First-principles data

When LaScPt2Zn (I-4m2) is calculated with PET-OMAD-S (machine-learned potential), the E_form is -0.97 eV/atom.

We ran DFT (PBEsol) on CdInSbSe (R3m) (remark: without LO-TO splitting) and found that its maximum zone-center phonon frequency (no LO-TO splitting) is 185 cm-1.

When Ta6O (C2/m) is calculated with r2SCAN+SOC, the average DOS within approximately ±0.2 eV of the Fermi level is 0.499 states/eV per atom.

When PdAgO2 (Pmmm) (-1% isotropic strain within the (001) plane) is calculated with LAK, the average DOS within approximately ±0.2 eV of the Fermi level is 0.431 states/eV per atom, the mean carrier speed at the Fermi energy is 3.209 10⁵ m/s, the strain energy per atom is 1.629 meV atom⁻¹ and the ⟨σ_∥⟩ (tension positive) is -1.523 GPa.

We ran DFT (r2SCAN) on SnGeSi4 (P3m1) (at 2 GPa) and found that its lowest zone-center optical phonon frequency (negative if imaginary) is 62.86 cm-1, its average lattice thermal conductivity at room temperature is 51.53 W/(m K), its basal-plane (⊥ c) lattice thermal conductivity at room temperature is 58.81 W/(m K), its κ_L along the c axis at room temperature is 36.99 W/(m K) and its average lattice thermal conductivity of the isotopically pure crystal at room temperature is 61.69 W/(m K).

We ran rVV10 on HfTeSe (C2/m) (at 4 GPa) and found that its cell volume per atom is 26.1 Å3/atom.

When Cu3Sc3SeS5 (P31m) is calculated with PET-OMat-S (machine-learned potential), the cell volume per atom is 21.6 Å3/atom.

When V5Au (Cmmm) is calculated with SevenNet-l3i5 (machine-learned potential), the G_VRH is 46.87 GPa, the Young's modulus (Voigt–Reuss–Hill average) is 129.1 GPa, the Poisson's ratio (Hill) is 0.377, the speed of sound (longitudinal, polycrystalline) is 5.189 km s⁻¹, the v_t (polycrystal) is 2.308 km s⁻¹ and the Debye temperature from elastic constants is 320.2 K.

We ran hybrid DFT (HSE06) on NbVO5 (P4/nmm) (at 9 GPa) and found that its ΔV/V_0 is -7.986 %.

Measurements on unstrained Te (hexagonal, P3121) find a band gap of 0.33 eV. We ran QSGW on Te (P3_121) (uniaxial strain ∥ [0001]: +1%, transverse dimensions constant) and found that its calculated bandgap is 1.12 eV.

We ran hybrid DFT (HSE06) on Al7P5Sb2 (R3m) and found that its calculated direct band gap is 1.406 eV.

We ran DFT (PBEsol) on GaAl3N3P (Amm2) (at 1.5 GPa) and found that its lowest zone-center optical phonon frequency (negative if imaginary) is 89.11 cm-1.

We ran DFT (r2SCAN) on In5Ga2Sb3As4 (R3m) (uniaxial [0001] strain of -2.4%) and found that its lowest zone-center optical phonon frequency (negative if imaginary) is 22.91 cm-1.

Measurements on unstrained Pb0.8Sn0.2S (alloy, Pnma) find a band gap of 1.22 eV (295 K, diffuse reflectance). We ran DFT (LDA) on Pb4SnS5 (R-3m) (on the lattice of Pb4SnSe5) (remark: doubtful: the gap is so narrow that the bands may be crossed or inverted) and found that its calculated bandgap is 0.14 eV.

When LaPt2Au (P4/mmm) is calculated with DFT (PBEsol), the E_form is -0.72 eV/atom.

When MoNbO4 (P-421m) is calculated with DFT (LDA) (remark: doubtful: it includes the strain energy of another functional's geometry), the E_form is -2.63 eV/atom.

We ran HSE06+D3(BJ) on orthorhombic CuGeO3 (uniaxial strain ∥ [010]: -1.5%, transverse dimensions constant) (remark: not the ground state) and found that its largest on-site spin moment is 0.775 μB, its strain energy per atom is 2.991 meV atom⁻¹ and its longitudinal stress in uniaxial tension (+) or compression (−) is -5.492 GPa.

When unstrained CdAs2 (I4122) is measured, the band gap is 1.0 eV (298 K). We ran hybrid DFT (HSE06) on CdAs2 (I4_122) (uniaxial [110] strain of -2.25%) and found that its calculated bandgap is 0.80 eV.

When CNH6F (R3m) (+1% biaxial strain in the (0001) plane) is calculated with rVV10, the lowest zone-center optical phonon frequency (negative if imaginary) is 130.5 cm-1.

We ran DFT (r2SCAN) on Ti4ZnInN2 (P-6m2) and found that its cell volume per atom is 13.7 Å3/atom.

We ran DFT (PBEsol) on TiHfGaAl (Pmmm) and found that its bulk modulus K is 122 GPa.

When Ba4LaNd3N4 (I4mm) is calculated with MACE-MPA-0 (machine-learned potential), the E_form is -0.70 eV/atom.

We ran hybrid DFT (HSE06) on ReIr5 (Cmmm) and found that its average DOS within approximately ±0.2 eV of the Fermi level is 0.571 states/eV per atom, its G_VRH is 254.8 GPa, its Young's modulus (Voigt–Reuss–Hill average) is 629.7 GPa, its Poisson's ratio (Hill) is 0.236, its speed of sound (longitudinal, polycrystalline) is 5.711 km s⁻¹ and its v_t (polycrystal) is 3.358 km s⁻¹.

When Mg3CdHg2Se6 (C2/m) is calculated with DFT (PBEsol) (remark: without LO-TO splitting), the maximum zone-center phonon frequency (no LO-TO splitting) is 283 cm-1.

When Bi4As2Se3O (Cm) is calculated with DFT (r2SCAN), the E_form is -0.36 eV/atom.

When Zn3S2Te (Imm2) is calculated with DFT (r2SCAN) (remark: doubtful), the hole eff. mass (directional harmonic avg.) is 0.510 m_e.

When Hf2PtS6 (P-3m1) (uniaxial strain ∥ [11-20]: +2%, transverse dimensions constant) is calculated with HSE06+D3, the calculated bandgap is 1.55 eV.

When W3V (Cmcm) (keeping the Nb3V lattice) is calculated with DFT (r2SCAN), the average DOS within approximately ±0.2 eV of the Fermi level is 0.410 states/eV per atom.

When BaMgAl3 (I-4m2) (uniaxial [100] strain of -1%) is calculated with SevenNet-l3i5 (machine-learned potential), the lowest zone-center optical phonon frequency (negative if imaginary) is 86.62 cm-1.

We ran hybrid DFT (HSE06) on SrCuGe2Si (I4mm) and found that its average DOS within approximately ±0.2 eV of the Fermi level is 0.170 states/eV per atom.

When CsIrS2 (P-3m1) is calculated with DD-r2SCANH, the calculated direct band gap is 2.572 eV.

When Li3SbS4 (P-43m) (+1% isotropic strain within the (001) plane) is calculated with MACE-MPA-0 (machine-learned potential), the strain energy per atom is 0.579 meV atom⁻¹ and the ⟨σ_∥⟩ (tension positive) is 0.408 GPa.